Computed values

[DFT-r2SCAN] HfZrN2 in P63/mmc: calculated Eg = 0.00 eV
[strained cells' levels (r2SCAN, without spin-orbit coupling)] CaMg4SnBi2 in R-3m, temperature: 900, bands: hse06, carriers: electrons, doping: 19: electron deformation potential = 4.1 eV
[r2SCAN+D4] Bi2Ir2Te3 in R-3m: incompressibility = 44 GPa
[perturbation theory (r2SCAN)] Bi4Pb5Sn2Te13 in P-1, temperature: 600, bands: hse06, carriers: electrons, doping: 19: electronic contribution to the dielectric constant as entered in AMSET = 26.2
[DFT-r2SCAN] Na2Au2Zn in I4/mmm: volume = 24.5 A^3/atom
[DFT-HSE06] Al5Ga6MgNb3O24 in Cm: calculated Eg = 2.03 eV
[DFT-r2SCAN] Al7Ir8Mg in R-3m: E_f = -1.01 eV/atom
[DFT-r2SCAN] Heusler GaNi2Zr: volume = 13.9 A^3/atom; vs lab value: volume 14.21 Å³/atom (diffraction)